{"compound": "cubic FeMn2Sn", "space_group": "#225", "method": "PBE", "volume [Å³ per atom]": 14.5}
{"compound": "rhombohedral GaAlO3", "space_group": "#161", "method": "PBE", "density [g/cm³]": 5.120, "mean distance to the nearest neighbour [Å]": 1.901, "lattice constant a [Å]": 4.937, "lattice constant c [Å]": 13.34, "mean distance from the Ga site to its 6 nearest neighbours [Å]": 2.028}
{"compound": "K2PtBr4", "space_group": "P4/mmm", "method": "PBEsol", "mean electron effective mass [electron masses]": 0.68}
{"compound": "tetragonal CaZn3O4", "space_group": "#121", "method": "HSE06@PBE", "theoretical smallest direct gap [eV]": 3.161}
{"compound": "rhombohedral Zr3Te2S", "space_group": "#155", "method": "BLYP", "volume [Å³ per atom]": 23.6}
{"compound": "cubic AgIn2", "space_group": "#225", "method": "r²SCAN", "density [g/cm³]": 7.733, "mean distance to the nearest neighbour [Å]": 2.866, "lattice constant a [Å]": 6.618, "mean distance from the Ag site to its 8 nearest neighbours [Å]": 2.866}
{"compound": "tetragonal EuNaInHg", "space_group": "#129", "method": "PBE", "remark": "doubtful", "density of states within about 0.2 eV of the Fermi level [states/eV per atom]": 1.052, "spin polarisation near the Fermi level [%]": 43.46}
{"compound": "2H graphite (carbon)", "system": "+3% biaxial strain in the (0001) plane", "method": "GFN1-xTB (tight binding)", "volume [Å³ per atom]": 9.0, "experiment": "unstrained C (P63/mmc): volume = 8.82 Å³/atom (diffraction)"}
{"compound": "monoclinic ZrHfGe2Si2", "space_group": "#5", "method": "MACE-MPA-0 (machine-learned potential)", "lowest optical phonon at the zone centre (negative if imaginary) [cm⁻¹]": 96.50}
{"compound": "tetragonal barium silicide", "space_group": "#141", "method": "PBE", "density of states within about 0.2 eV of the Fermi level [states/eV per atom]": 0.328}
{"compound": "trigonal CdMnSe2", "space_group": "#156", "method": "PBEsol", "density [g/cm³]": 5.133, "mean distance to the nearest neighbour [Å]": 2.539, "lattice constant a [Å]": 4.220, "lattice constant c [Å]": 6.824, "mean distance from the Mn site to its 4 nearest neighbours [Å]": 2.529}
{"compound": "D019 V3Sn", "method": "PBEsol", "formation energy [eV per atom]": -0.06, "experiment": "V3Sn (cubic, Pm-3n): formation enthalpy = -66.9 kJ/mol, or -0.173 eV/atom (298 K)"}
{"compound": "trigonal TiSn2S4Se2", "space_group": "#164", "method": "PBE+D3(BJ)", "lattice constant a [Å]": 3.634, "lattice constant c [Å]": 17.37, "density [g/cm³]": 4.776, "mean distance to the nearest neighbour [Å]": 2.563}
{"compound": "β-tritin tetranitride", "space_group": "#176", "system": "-2% uniaxial strain along [0001]", "method": "PBEsol", "lattice constant a [Å]": 8.880, "lattice constant c [Å]": 3.366, "density [g/cm³]": 5.954, "mean distance to the nearest neighbour [Å]": 2.024, "shortest distance from Sn to its first shell of neighbours [Å]": 2.024, "longest distance from Sn to its first shell of neighbours [Å]": 2.060, "experiment": "unstrained Sn3N4 (γ, spinel, Fd-3m): density = 7.42 g/cm³"}
{"compound": "perovskite barium zirconium trisulfide", "space_group": "#62", "system": "+1% biaxial strain in the (100) plane", "method": "HSE06@PBE", "theoretical band gap [eV]": 1.70, "experiment": "unstrained BaZrS3 (Pnma): band gap = 1.88 eV (powder, diffuse reflectance)"}
{"compound": "monoclinic InGa2AlSb4", "space_group": "#6", "method": "PBEsol", "lowest optical phonon at the zone centre (negative if imaginary) [cm⁻¹]": 40.18}
{"compound": "elemental rhodium", "method": "PBEsol+SOC", "density of states within about 0.2 eV of the Fermi level [states/eV per atom]": 1.379, "mean Fermi velocity [10⁵ m/s]": 5.699}
{"compound": "cubic NiCu2", "space_group": "#225", "method": "vdW-DF2", "volume [Å³ per atom]": 14.7}
{"compound": "tetragonal Na4RhO4", "space_group": "#87", "method": "PBE", "density [g/cm³]": 3.434, "mean distance to the nearest neighbour [Å]": 2.092, "lattice constant a [Å]": 7.277, "lattice constant c [Å]": 4.727, "mean distance from the Rh site to its 4 nearest neighbours [Å]": 1.928}
{"compound": "tetragonal Ru2GeSi", "space_group": "#123", "method": "PBE", "formation energy [eV per atom]": -0.40}
{"compound": "MnPdNi6", "space_group": "P4/mmm", "method": "PBEsol", "net magnetic moment [μB per atom]": 0.82}
{"compound": "potarite (PdHg)", "method": "PBEsol", "volume [Å³ per atom]": 17.1, "experiment": "volume = 16.95 Å³/atom (diffraction)"}
{"compound": "rhombohedral CdZnS2", "space_group": "#160", "system": "-1% biaxial strain in the (10-10) plane", "method": "Stillinger-Weber (force field)", "energy relative to the unstrained cell [meV/atom]": 2.125, "mean in-plane stress, positive in tension [GPa]": -1.561}
{"compound": "monoclinic Ta3Ru3P2", "space_group": "#6", "method": "PBE", "theoretical band gap [eV]": 0.00}
{"compound": "monoclinic CsLiCoF4", "space_group": "#14", "method": "PBE+U", "formation energy [eV per atom]": -2.77}
{"compound": "hexagonal MoSeTe", "space_group": "#187", "method": "TPSS", "remark": "doubtful: it includes the strain energy of another functional's geometry", "formation energy [eV per atom]": -0.43}
{"compound": "Al4PAs2Sb", "space_group": "Cm", "method": "r²SCAN", "hole mass (harmonic mean over directions) [m_e]": 0.269}
{"compound": "vacancy-ordered double perovskite Cs2SnCl6", "space_group": "Fm-3m", "system": "-1% biaxial strain in the (110) plane", "method": "PET-OMAD-S (machine-learned potential)", "energy relative to the unstrained cell [meV/atom]": 0.462, "mean in-plane stress, positive in tension [GPa]": -0.247}
{"compound": "rock-salt LiCl", "space_group": "Fm-3m", "method": "LDA", "Poisson's ratio (Hill average)": 0.205, "longitudinal speed of sound in a polycrystal [km/s]": 5.858, "transverse speed of sound in a polycrystal [km/s]": 3.569, "elastic Debye temperature [K]": 470.2, "experiment": "Poisson's ratio = 0.245 (298 K), longitudinal speed of sound = 5.256 km/s (rock salt, 295 K, Hill average of measured single-crystal constants, ultrasonic pulse), transverse speed of sound = 3.06 km/s (at 298 K), Debye temperature = 422 K (calorimetric, limit T to 0 K)"}
{"compound": "monoclinic K4NaCl5", "space_group": "#12", "system": "-2% biaxial strain in the (001) plane", "method": "SevenNet-l3i5+D3(BJ) (machine-learned potential)", "energy relative to the unstrained cell [meV/atom]": 2.809, "mean in-plane stress, positive in tension [GPa]": -0.807}
{"compound": "tetragonal SrCaZrTiO6", "space_group": "#82", "system": "-2% uniaxial strain along [100]", "method": "LDA", "volume [Å³ per atom]": 11.9}
{"compound": "cubic Ga4Sb3Bi", "space_group": "#215", "system": "+1.6% biaxial strain in the (001) plane", "method": "PBE", "volume [Å³ per atom]": 31.4}